Computed values

Calculations on manganese antimonide (Mn2Sb3) (R-3c, no. 167) with PET-OMat-S (machine-learned potential) yield a volume of 21.0 Å³/atom.
Calculations on TiNbGe2Si2 (F222, no. 22) with optB88-vdW yield a volume of 15.8 Å³/atom.
Calculations on NbPb2 intermetallic (Fddd, no. 70) with r2SCAN meta-GGA yield a volume of 24.3 Å³/atom.
With r2SCAN meta-GGA, we obtain for strontium nickel hydride (SrNiH6) (R-3m, no. 166) a volume of 9.4 Å³/atom.
Calculations on ordered Ti4Sn0.5Ge0.5N2O (Imm2, no. 44) with DFT (PBEsol) yield a volume of 11.4 Å³/atom.
Calculations on ordered Sn0.1Ge0.3Si0.6 (Imm2, no. 44) with optPBE-vdW yield a volume of 22.9 Å³/atom.
With SevenNet-l3i5 (machine-learned potential), we obtain for L12 FePd3 (Pm-3m, no. 221) a volume of 14.8 Å³/atom.
With HSE06+D3, we obtain for BiSb5Se6Te3 (P3m1, no. 156) a volume of 29.0 Å³/atom.
Calculations on Sc2In2BN5 (R3m, no. 160) with r2SCAN meta-GGA yield a volume of 10.8 Å³/atom.
With r2SCAN meta-GGA, we obtain for cesium mercury selenide (Cs2HgSe2) (C2/m, no. 12) ((001) in-plane biaxial strain of +2.4%) a volume of 45.7 Å³/atom. In experiments on unstrained Cs2HgSe2 (Pbam), the volume is 39.83 Å³/atom (100 K, diffraction).
Calculations on MoRu intermetallic (P-3m1, no. 164) with HSEsol yield a volume of 14.2 Å³/atom.
Calculations on Cs2KRhF6 (Fm-3m) with DFT (PBEsol) yield a volume of 18.3 Å³/atom.